DFT results

rhombohedral InBi₂Te₄ (R3̄m)
functional: MS-B86bl
density of states within about 0.4 eV of the Fermi energy: 0.330 states/eV per atom

tetragonal Ta₄Co₅ (I4/mmm)
functional: SevenNet-0 (machine-learned potential)
atomic volume: 13.6 Å³ per atom

orthorhombic Ag₂CdSiSe₂Te₂(110) surface (Fmm2), film thickness 9.1 Å
functional: r²SCAN
computed bandgap: 1.20 eV

orthorhombic Fe₆B₂Si (Immm), Co substituting for Fe (10-fold site), substitution level 1/24
functional: SOGGA
density of states within about 0.4 eV of the Fermi energy: 0.914 states/eV per atom
DOS spin polarization near E_F: -32.21 %
net spin magnetisation per cell: 40.44 μB
maximum site-projected spin moment: 2.098 μB

TiCuAl (Amm2)
functional: LDA
density of states within about 0.4 eV of the Fermi energy: 0.928 states/eV per atom
DOS spin polarization near E_F: -1.74 %
maximum site-projected spin moment: 0.910 μB

Sc2Sb (P4/nmm), (101) surface, 7.3 Å film
functional: LDA
remark: doubtful: it includes the strain energy of another functional's geometry
E_surf: 1.57 J/m^2

orthorhombic Ba₂SiS₄ (Ama2), neutral S on the Si site, 28-atom supercell, referenced to the pure elements
functional: HSE06
energy of formation: 4.54 eV

hR6-CaSi₂
functional: HSE06
computed bandgap: 0.00 eV
experiment: band gap = 0 eV (6-layer polytype, metallic, no gap)

orthorhombic BaNiF₄ (Cmc2₁)
functional: PBEsol
atomic volume: 14.4 Å³ per atom
experiment: volume = 14.59 Å³/atom (296 K, diffraction)

cubic Rb₂CaZnF₆ (Fm3̄m), O substituting for F, substitution level 1/24
functional: r2SCAN+D3(BJ)
net spin magnetisation per cell: 1 μB
maximum site-projected spin moment: 0.839 μB

tetragonal SrAg₂Te₂ (I4/mmm)
functional: BEEF-vdW
computed bandgap: 0.67 eV

trigonal TiTa₂Mo₆ (P3̄1m), Ag substituting for Mo, substitution level 1/18
functional: PBEsol
substitution energy E_sub: 2.13 eV

fluorite-type SmH₂(110) surface, film thickness 9.6 Å
functional: r²SCAN
magnetization M: 1.99 Bohr magnetons per atom

V2W (I4/mmm)
functional: r2SCAN+D3(BJ)-ATM
density of states within about 0.4 eV of the Fermi energy: 1.159 states/eV per atom

K3F2Br (Immm)
functional: HSE06
computed lowest direct bandgap: 5.839 eV

CoNi2Al2, (001) film, about 7 Å thick (on the ordered crystal's own axes), with Cu for the outermost Ni
functional: PBEsol+SOC
magnetization M: 0.06 Bohr magnetons per atom

tetragonal Zn₂SiO₄ (I4̄2d), Zr substituting for Zn, substitution level 1/8
functional: r²SCAN
lattice constant c: 6.770 Å
avg. dopant–NN distance (4 neighbors): 2.091 Å
ΔV_atom/V_atom: 3.221 %

half-Heusler TiPtGe (F-43m), V substituting for Ge, 25% V
functional: LAK
remark: doubtful: the moment doesn't fit the electron count, so bands are partly filled on this k-mesh
net spin magnetisation per cell: 2.763 μB
maximum site-projected spin moment: 2.032 μB

Ti3Cu2O (P4132), (001) surface, 8.3 Å film
functional: vdW-DF-cx
density of states within about 0.2 eV of the Fermi energy: 1.003 states/eV per atom

rhombohedral KCrSeTe(112̄0) surface (R3m), film thickness 5.9 Å
functional: PBEsol
magnetization M: 0.75 Bohr magnetons per atom

tetragonal Sc₂Cu₂In(100) surface (P4/mbm), film thickness 14.3 Å
functional: AM05
density of states within about 0.2 eV of the Fermi energy: 0.874 states/eV per atom

In5SnSb2AsTe (P1)
functional: BEEF-vdW
remark: doubtful: it includes the strain energy of another functional's geometry
ΔH_f: -0.12 eV atom⁻¹

Mg3HgTe4 (P-43m), Se substituting for Te, 1 in 16
functional: HSE06
substitution energy E_sub: -0.51 eV

monoclinic Fe₂Co₂Al₇(010) surface (C2/m), film thickness 3.7 Å
functional: PBEsol+SOC
magnetization M: 0.50 Bohr magnetons per atom